Computed values

formula	symmetry	system	functional	remark	result	experiment
Li-Mg-Cu-Al compound LiMgCu12Al2	#44	-1.6% (010) biaxial strain	DFT-PBEsol	-	electronic density of states near the Fermi level (within about 0.4 eV) 0.266 states/eV per atom; total energy per atom referenced to zero strain 5.955 meV/atom; mean in-plane stress (negative in compression) -4.965 GPa	-
La-Ga compound La3Ga	#123	-	PET-OMat-S (machine-learned potential)	-	isotropic shear modulus μ (Hill approximation) 18.07 GPa; Hill-averaged Young's modulus 46.21 GPa; elastic tensor component C11 54.95 GPa; elastic tensor component C12 27.94 GPa; elastic tensor component C13 27.52 GPa; elastic tensor component C33 41.14 GPa	-
Pd-Au-Sn compound PdAu2Sn4	#166	-	DFT-r2SCAN	-	ρ 10.06 g/cm3; ⟨dNN⟩ 2.768 Å; a-axis lattice constant 4.435 Å; cell length c 28.35 Å; average Sn-site bond length (first coordination sphere) 2.945 Å	-
Ru-Co-Ag compound RuCo6Ag3	#156	+1.2% [1-100] uniaxial strain	MACE-MPA-0 (machine-learned potential)	-	volume per atom 13.6 Å³/atom	-
manganese(II) hexafluorotitanate	#148	-	DFT-PBEsol	-	heat of formation -3.03 eV atom⁻¹	-
Fe4Si3Ge3	#21	-	PET-OMat-S+D3(BJ) (machine-learned potential)	without LO-TO splitting	highest phonon wavenumber at q = 0 (without LO–TO splitting) 449 cm⁻¹	-
Bi3SbSeTe5	Pm	+1% biaxial strain in the (001) plane	MACE-MPA-0+D3(BJ) (machine-learned potential)	-	volume per atom 32.7 Å³/atom	-
C16H11BrO	#1	-	PBEsol0	-	calculated energy gap 3.83 eV	-
Sr4In2Ge2BiAs	#6	-	DFT-PBEsol	-	mean distance d_avg of the 3 nearest atoms from the In site 2.781 Å	-
Ti4ZrSe10 (titanium zirconium selenide)	#164	+1.5% shear, axes [1-100] and [11-20]	TM	-	electronic density of states near the Fermi level (within about 0.4 eV) 0.328 states/eV per atom	-
Al2NiIr2MnHf2	#115	-	PET-OMat-S (machine-learned potential)	-	isotropic shear modulus μ (Hill approximation) 72.07 GPa; Hill-averaged Young's modulus 191.1 GPa; elastic tensor component C11 287.7 GPa; elastic tensor component C12 118.3 GPa; elastic tensor component C13 143.6 GPa; elastic tensor component C33 260.8 GPa	-
indium(I) selenide	#164	-	r2SCAN+rVV10	doubtful	⟨vF⟩ 8.031 10⁵ m/s	-
V-Hg compound VHg	#221	-	vdW-DF-cx	not the ground state	total magnetic moment per atom 1.08 μB/atom	-
Ga4AlB3P8	Pmm2	-	DFT-PBEsol	doubtful: the gap is so narrow that the bands may be inverted	effective mass of electrons 0.35 m_0	-
europium oxybromide	#129	+0.8% [001] uniaxial strain	r2SCAN+D3(BJ)	-	volume per atom 20.6 Å³/atom	unstrained EuOBr (P4/nmm): volume 20.57 Å³/atom (diffraction)
BiGaCl6 (bismuth gallium chloride)	#148	-	DFT-PBEsol	-	isotropic shear modulus μ (Hill approximation) 17.42 GPa; Hill-averaged Young's modulus 43.06 GPa; elastic tensor component C11 46.08 GPa; elastic tensor component C12 8.92 GPa; elastic tensor component C13 21.08 GPa	-
CdLi2GeTe4	#121	-	DFT-PBEsol	-	heat of formation -0.45 eV atom⁻¹	-
ZrMn6GaSn5	P-6m2	on the lattice of ZrMn6GaPb5	optB88-vdW	-	electronic density of states near the Fermi level (within about 0.4 eV) 0.991 states/eV per atom; spin polarisation near the Fermi level -27.02 %; largest local magnetic moment (spin contribution) 3.168 μ_B	-
Pt2Sn3	P21/m	+1.5% biaxial strain in the (010) plane	DFT-r2SCAN	-	electronic density of states near the Fermi level (within about 0.2 eV) 0.347 states/eV per atom; mean in-plane stress (negative in compression) 1.401 GPa	-
H8Mn3P2O12	P21/c	-	DFT-PBEsol	not the ground state	calculated energy gap 1.85 eV	-
Cd4BaGeSi2	#123	-	DFT-r2SCAN	-	elastic tensor component C33 87.26 GPa; elastic tensor component C44 36.31 GPa; Poisson's ratio (Voigt–Reuss–Hill average) 0.290; isotropic aggregate VP 3.867 km/s; aggregate shear-wave velocity VS 2.103 km/s; Debye temperature from elastic constants 243.5 K	-
La2Cs2TeSe3	#156	+1% (11-20) biaxial strain	DFT-HSE06	-	a-axis lattice constant 4.563 Å; cell length c 17.18 Å; ρ 4.910 g/cm3; ⟨dNN⟩ 3.232 Å; shortest Te nearest-neighbour distance 3.223 Å; longest Te–X distance (X = first-shell neighbor) 3.234 Å	-
C14H12F4Br2N2	#14	-	r2SCAN+D3(BJ)	doubtful: the cell isn't fully relaxed	heat of formation -0.32 eV atom⁻¹	-
Fe6AlSnC2 (iron aluminum tin carbide)	#123	P4/mmm ordering, 33% unlike pairs	DFT-HSE06	-	total magnetic moment per atom 1.27 μB/atom	-
Fe-Ru-Zn compound FeRuZn6	#63	-	DFT-PBEsol	-	total magnetic moment per atom 0.00 μB/atom	-
Mn2SeTe	#8	-	PBEsol+U	-	largest local magnetic moment (spin contribution) 4.515 μ_B	-
Mg6TiSe8	Fm-3m	-	r2SCAN+rVV10	-	heat of formation -1.41 eV atom⁻¹	-
RuCu3Al5	I-4m2	+2.4% uniaxial strain along [100]	r2SCAN+rVV10	-	electronic density of states near the Fermi level (within about 0.2 eV) 0.462 states/eV per atom	-
InCd2SbO6	#146	-	revTPSS	doubtful: it includes the strain energy of another functional's geometry	heat of formation -1.38 eV atom⁻¹	-
Ag-In-Bi compound Ag2InBi3	#38	+1.5% biaxial (001) strain at constant perpendicular cell length	PET-OMat-S (machine-learned potential)	doubtful: it relaxed to a cell whose proportions differ from the given one's by over 8%	total energy per atom referenced to zero strain 4.870 meV/atom; mean in-plane stress (negative in compression) 1.767 GPa	-
magnesium aluminum oxide spinel	#227	+1.5% [111] uniaxial strain	HSE06+BSE	-	reflectivity R(λ = 589 nm) 7.859 %; n at 589 nm 1.779	unstrained MgAl2O4 (cubic spinel, Fd-3m): refractive index 1.72 (ceramic)
Nb3Mo3PbGe (niobium molybdenum lead germanide)	#146	-	DFT-PBEsol	-	electronic density of states near the Fermi level (within about 0.2 eV) 0.442 states/eV per atom; isotropic shear modulus μ (Hill approximation) 99.83 GPa; Hill-averaged Young's modulus 258.5 GPa; elastic tensor component C11 338.5 GPa; elastic tensor component C12 140.0 GPa; elastic tensor component C13 152.3 GPa	-